Calculated properties

Ga1 La4 Sn3 [Pmm2]; r2SCAN meta-GGA; logarithmic volume derivative of the magnetic moment -0.62; bulk modulus of elasticity 57.8 GPa
In1 Y3 [P63/mmc]; r2SCAN meta-GGA; logarithmic volume derivative of the magnetic moment 0.78; bulk modulus of elasticity 50.1 GPa
antiperovskite Fe3RhN [Pm-3m]; r2SCAN meta-GGA; logarithmic volume derivative of the magnetic moment 0.42; bulk modulus of elasticity 218 GPa
In1 Rh2 V1 [P4/mmm]; r2SCAN meta-GGA; logarithmic volume derivative of the magnetic moment 1.94; bulk modulus of elasticity 193 GPa
Mg8 Sc3 [R-3m]; r2SCAN meta-GGA; logarithmic volume derivative of the magnetic moment 1.82; bulk modulus of elasticity 45.7 GPa
BiTiS3 [Pnma]; r2SCAN+rVV10; logarithmic volume derivative of the magnetic moment 0.43; bulk modulus of elasticity 44.5 GPa
Y3VPd12 [P4/mmm]; r2SCAN meta-GGA; logarithmic volume derivative of the magnetic moment 1.87; bulk modulus of elasticity 145 GPa
Co2 Fe1 Mn1 [P4/mmm]; r2SCAN meta-GGA; logarithmic volume derivative of the magnetic moment 0.37; bulk modulus of elasticity 203 GPa
Co [Fm-3m]; r2SCAN meta-GGA; logarithmic volume derivative of the magnetic moment 0.45; bulk modulus of elasticity 209 GPa [observed: bulk modulus 182 GPa (300 K)]
In1 Mn4 Ti5 [P4/mmm]; r2SCAN meta-GGA; logarithmic volume derivative of the magnetic moment 6.00; bulk modulus of elasticity 98.7 GPa
ThAl [Cmcm]; r2SCAN meta-GGA; logarithmic volume derivative of the magnetic moment 1.12; bulk modulus of elasticity 73.4 GPa
C1 La1 Mn2 Si2 [P4/mmm]; r2SCAN meta-GGA; logarithmic volume derivative of the magnetic moment 1.38; bulk modulus of elasticity 112 GPa
Ba2Cu3O5 [Immm]; r2SCAN meta-GGA; logarithmic volume derivative of the magnetic moment 0.13; bulk modulus of elasticity 109 GPa
Cr1 Mn2 Ru1 [Fm-3m]; r2SCAN meta-GGA; logarithmic volume derivative of the magnetic moment 0.74; bulk modulus of elasticity 143 GPa
Au4 Mg3 Zr1 [P4/mmm]; r2SCAN meta-GGA; logarithmic volume derivative of the magnetic moment 0.08; bulk modulus of elasticity 100 GPa
Fe3 Ta2 V1 [R-3m]; r2SCAN meta-GGA; logarithmic volume derivative of the magnetic moment 1.43; bulk modulus of elasticity 204 GPa
Ti2Ni3Pt4 [C2/m]; r2SCAN meta-GGA; logarithmic volume derivative of the magnetic moment 4.62; bulk modulus of elasticity 228 GPa
As2 La1 Rh2 [P4/nmm]; r2SCAN meta-GGA; logarithmic volume derivative of the magnetic moment 3.67; bulk modulus of elasticity 140 GPa
Al1 Co1 Fe1 Ta1 [F-43m]; r2SCAN meta-GGA; logarithmic volume derivative of the magnetic moment 2.36; bulk modulus of elasticity 194 GPa
Bi2 Ir1 O6 [P42/mnm]; r2SCAN meta-GGA; logarithmic volume derivative of the magnetic moment 3.02; bulk modulus of elasticity 122 GPa
Hf4 Mn1 Ru5 [P4/mmm]; r2SCAN meta-GGA; logarithmic volume derivative of the magnetic moment 0.68; bulk modulus of elasticity 201 GPa
tau-boride Ti3Co20B6; r2SCAN meta-GGA; logarithmic volume derivative of the magnetic moment 1.44; bulk modulus of elasticity 235 GPa
Al1 Fe4 Y1 [F-43m]; r2SCAN meta-GGA; logarithmic volume derivative of the magnetic moment 1.05; bulk modulus of elasticity 86.5 GPa
Cu1 Mn2 Ti3 [P4/mmm]; r2SCAN meta-GGA; logarithmic volume derivative of the magnetic moment 3.26; bulk modulus of elasticity 65.3 GPa
Sr2YCoO6 [I4/mmm]; r2SCAN+U; logarithmic volume derivative of the magnetic moment 1.17; bulk modulus of elasticity 146 GPa
Al3 Rh2 Ti1 [P4/mmm]; r2SCAN meta-GGA; logarithmic volume derivative of the magnetic moment 6.13; bulk modulus of elasticity 160 GPa
Eu2Co(SO4)2(TeO3)2 [P-1]; r2SCAN+U; logarithmic volume derivative of the magnetic moment 0.04; bulk modulus of elasticity 41.6 GPa
Co2 Sn2 Ti1 [Pmmn]; r2SCAN meta-GGA; logarithmic volume derivative of the magnetic moment 2.68; bulk modulus of elasticity 135 GPa
Ni2 Pt1 Rh1 [I-4m2]; r2SCAN meta-GGA; logarithmic volume derivative of the magnetic moment 0.69; bulk modulus of elasticity 235 GPa
Ni4 Ti5 V1 [Pmma]; r2SCAN meta-GGA; logarithmic volume derivative of the magnetic moment 1.99; bulk modulus of elasticity 152 GPa
CoGaGe [P4/nmm]; r2SCAN meta-GGA; logarithmic volume derivative of the magnetic moment 1.87; bulk modulus of elasticity 129 GPa
B1 Er1 Fe4 [P6/mmm]; r2SCAN meta-GGA (remark: 4f moments left out); logarithmic volume derivative of the magnetic moment 0.78; bulk modulus of elasticity 155 GPa